Computed values

At the r²SCAN level, a (2-1-11)-oriented AlSiW surface (space group P3_212) shows a surface energy γ of 2.2 J m⁻².
At the r²SCAN level, Al4MnPd2 (space group R-3m) shows a maximum local moment m_max of 3.55 Bohr magnetons, a magnetisation μ0M of 0.00 T, an absolute value of the spin polarization at EF of 0.00 % and an energy advantage of parallel spin alignment over the best alternative arrangement of -38 meV per magnetic atom.
At the r2SCAN+rVV10 level, AgErSn (space group P6_3mc) shows a crystal density of 9.55 g/cc, a decomposition energy ΔEd (compound minus competing phases) of -88 meV atom⁻¹ and a density of states at the Fermi level of 0.13 per eV per atom.
According to r²SCAN, a (110)-oriented Al2Se2Te surface (space group Cc) (remark: may be polar) has a surface energy γ of 0.3 J m⁻².
At the r²SCAN level, O4RuTa (space group Cmmm) (remark: the magnetic order is undecided) shows a net spin moment of 0.2 Bohr magnetons per atom.
At the r²SCAN level, GdNiAl2 (space group Cmcm) shows a volume of 18 Å3/atom.
At the r2SCAN+rVV10 level, NaNbO3 (space group Pmc2_1) shows a calculated energy gap of 2.9 eV. Experimentally, NaNbO3 (Pmc21) has an optical gap of 3.52 eV (at an unstated temperature, from a diffuse-reflectance Tauc plot, on a powder).
At the r2SCAN+rVV10 level, AlCo4Mn3 (space group I4/mmm) shows a shear modulus of 129 GPa and an E of 322 GPa.
At the r2SCAN+U level, a neutral vacant Mn site in F4Li2Mn (space group C2/c) (manganese chemical potential at its upper limit) shows a defect formation enthalpy ΔHf of 5.0 eV.
At the HSE level, YAl16Sb15O48 (space group R3) shows a calculated band gap including spin-orbit coupling of 3.84 eV.
At the GGA-PBEsol level, a (10-11)-oriented RuSiZr surface (space group P-62m) shows a surface energy γ of 2.5 J m⁻².
At the r2SCAN+rVV10 level, a (11-20)-oriented OZr3 surface (space group R-3c) shows a work function of 3.7 eV.
At the r²SCAN level, Cs6OBr4 (space group R-3c) shows a K0 of 11 GPa.
According to r2SCAN+rVV10, a (100)-oriented rock-salt SeSn surface has an ionization potential (IP) of 4.0 eV. Experimentally, SeSn (orthorhombic (GeS-type, Pnma)) has an ionisation energy of 4.92 eV ((100) face, XPS secondary cut-off).
According to GGA-PBEsol, CHf4N (space group I4_1md) has a volume of 16 Å3/atom.
At the r²SCAN level, a (110)-oriented C2TaTi surface (space group P4/mmm) shows a surface energy γ of 1.7 J m⁻².
At the GGA-PBEsol level, the (100) surface of spinel ZnGa2O4 (space group Fd-3m) (remark: may be polar) shows a surface energy γ of 1.7 J m⁻².
At the r²SCAN level, a (114)-oriented Au4Ca3Ga4 surface (space group Immm) shows a work function of 3.6 eV.
At the r²SCAN level, Zr3Ni3C (space group Fd-3m) shows a K0 of 176 GPa.
According to r²SCAN, Co23Zr6 (space group Fm-3m) has a K0 of 173 GPa.
At the RPBE level, a (100)-oriented rock-salt CNb surface (remark: on (100), O next to Nb, H to C and Nb) shows a dissociative adsorption barrier of gas-phase H2O (RPBE) of 0.47 eV, a dissociation barrier of adsorbed H2O (RPBE) of 0.71 eV and a RPBE transition-state energy for H2O dissociation of 0.468 eV.
According to HSE, Al3BC3 (space group P6_3/mmc) has a calculated lowest direct bandgap of 3.23 eV, a crystal density of 2.67 g/cc and a decomposition energy ΔEd (compound minus competing phases) of 6 meV atom⁻¹. In experiments on Al3BC3 (phase not stated), the density is 2.58 g/cm³ (ceramic).
According to DD-r2SCANH with spin-orbit coupling, CaN2Zn2 (space group P-3m1) has a calculated energy gap of 2.1 eV. Experimentally, CaN2Zn2 (P-3m1) has a band gap of 1.9 eV (crystalline CaN2Zn2, powder, 300 K, optical absorption).
According to r2SCAN+U, hexagonal InMnO3 (space group P6_3cm) has a K0 of 185 GPa.
According to HSE, Ca7Hf12HgO32 (space group Cm) has a calculated band gap including spin-orbit coupling of 4.67 eV.
At the HSE level, Cu2GeHgSTe3 (space group Cm) shows a calculated lowest direct bandgap of 0.52 eV, a crystal density of 6.39 g/cc and a decomposition energy ΔEd (compound minus competing phases) of 32 meV atom⁻¹.
According to r²SCAN, the (011) surface of YVO4 (space group Cmcm) has a surface energy γ of 0.8 J m⁻².
At the r²SCAN level, a (211)-oriented Cu4GdPd surface (space group F-43m) shows a surface energy γ of 1.6 J m⁻².
According to r²SCAN, a (111)-oriented Hf5N3Zr surface (space group C2/m) has a surface energy γ of 2.4 J m⁻².
According to r²SCAN, Au2PrSi2 (space group I4/mmm) has a volume of 19 Å3/atom. Experiment gives Au2PrSi2 (I4/mmm) a volume of 18.87 Å³/atom (diffraction).
At the r2SCAN+rVV10 level, Mg4Pt2GaSi (space group P-6m2) shows a crystal density of 7.09 g/cc, a decomposition energy ΔEd (compound minus competing phases) of -11 meV atom⁻¹, an atomization energy per atom of 4.10 eV/atom and a density of states at the Fermi level of 0.15 per eV per atom.
According to r²SCAN, YRhGa3Ge (space group I4mm) has a K0 of 96 GPa.